Formula  Symmetry  Case  Method  Remark  Result  measured
HfVCSi  P4/mmm  -  LDA  -  density of states within about 0.2 eV of the Fermi level 0.658 states/eV per atom; mean Fermi velocity 3.078 10⁵ m/s  -
face-centered cubic elemental barium  -  -  WC  -  density of states within about 0.2 eV of the Fermi level 1.278 states/eV per atom; mean Fermi velocity 4.844 10⁵ m/s  -
TiTaC  P3m1  constrained to the TiWC lattice  GGA-PBEsol  -  density of states within about 0.2 eV of the Fermi level 0.840 states/eV per atom; mean Fermi velocity 3.020 10⁵ m/s; Drude plasma energy (mean over directions) 4.603 eV; Drude plasma energy (in the basal plane) 4.701 eV; Drude plasma energy (along c) 4.401 eV; resistivity times mean free path, ρλ (mean over directions) 8.012 10⁻¹⁶ Ω m²  -
lutetium diboride  P6/mmm  constrained to the MgB2 lattice  GGA-PBEsol  -  density of states within about 0.2 eV of the Fermi level 0.285 states/eV per atom; mean Fermi velocity 7.030 10⁵ m/s; Drude plasma energy (mean over directions) 6.409 eV; Drude plasma energy (in the basal plane) 6.639 eV; Drude plasma energy (along c) 5.922 eV; resistivity times mean free path, ρλ (mean over directions) 8.735 10⁻¹⁶ Ω m²  -
hcp elemental magnesium  P63/mmc  (0001) plane strained biaxially by -3%  GGA-PBE  -  density of states within about 0.2 eV of the Fermi level 0.400 states/eV per atom; mean Fermi velocity 9.785 10⁵ m/s; Drude plasma energy (mean over directions) 7.760 eV; Drude plasma energy (in the basal plane) 7.255 eV; Drude plasma energy (along c) 8.682 eV; resistivity times mean free path, ρλ (mean over directions) 9.569 10⁻¹⁶ Ω m²  -
stannous sulfide  P42/mmc  -  GGA-PBEsol  -  density of states within about 0.2 eV of the Fermi level 0.501 states/eV per atom; mean Fermi velocity 4.939 10⁵ m/s  -
CuIr  P-3m1  -  LDA (VWN)  -  density of states within about 0.2 eV of the Fermi level 0.857 states/eV per atom; mean Fermi velocity 4.131 10⁵ m/s  -
WTiC  I-4m2  -  r²SCAN  -  density of states within about 0.2 eV of the Fermi level 0.501 states/eV per atom; shear modulus (Hill average) 105.2 GPa; Young's modulus (Hill average) 273.3 GPa; elastic constant C11 481.3 GPa; elastic constant C12 139.1 GPa; elastic constant C13 137.7 GPa  -
AlB2-type TaB2  P6/mmm  -  r²SCAN  -  density of states within about 0.2 eV of the Fermi level 0.322 states/eV per atom; mean Fermi velocity 8.976 10⁵ m/s  -
CuAg2Sn  Fm-3m  -  GGA-PBEsol  -  density of states within about 0.2 eV of the Fermi level 0.216 states/eV per atom; mean Fermi velocity 11.90 10⁵ m/s; elastic constant C11 95.77 GPa; elastic constant C12 107.6 GPa; elastic constant C44 42.79 GPa  -
AuCu3-type ScIn3  Pm-3m  -  TPSS  -  density of states within about 0.2 eV of the Fermi level 0.479 states/eV per atom; mean Fermi velocity 6.403 10⁵ m/s  -
anti-NiAs-type niobium(III) nitride  -  (0001) plane strained biaxially by +2%  r²SCAN  -  density of states within about 0.2 eV of the Fermi level 0.196 states/eV per atom; mean Fermi velocity 4.698 10⁵ m/s; Drude plasma energy (mean over directions) 3.285 eV; Drude plasma energy (in the basal plane) 3.056 eV; Drude plasma energy (along c) 3.702 eV; resistivity times mean free path, ρλ (mean over directions) 22.67 10⁻¹⁶ Ω m²  NbN (Fm-3m): plasma energy = 8.89 eV (film, Drude-Lorentz fit to a published dielectric function), plasma energy = 9.15 eV (film, Drude-Lorentz fit to a published dielectric function), plasma energy = 7.17 eV (film, 295 K, Drude-Lorentz fit to published optical spectra)
Ti2Mo2CN  I-4m2  -  GGA-PBE  -  density of states within about 0.2 eV of the Fermi level 0.824 states/eV per atom  -
D022 vanadium trialuminide  -  (001) plane strained biaxially by +1%  PW91  doubtful  density of states within about 0.2 eV of the Fermi level 0.212 states/eV per atom  -
W2IrCu  Pmm2  -  RPBE  -  density of states within about 0.2 eV of the Fermi level 0.644 states/eV per atom; mean Fermi velocity 4.021 10⁵ m/s  -
elemental lithium  Im-3m  -  optB88-vdW  -  density of states within about 0.2 eV of the Fermi level 0.481 states/eV per atom; mean Fermi velocity 8.336 10⁵ m/s; Drude plasma energy (mean over directions) 6.718 eV; resistivity times mean free path, ρλ (mean over directions) 9.386 10⁻¹⁶ Ω m²  plasma energy = 6.4 eV (by fitting optical data)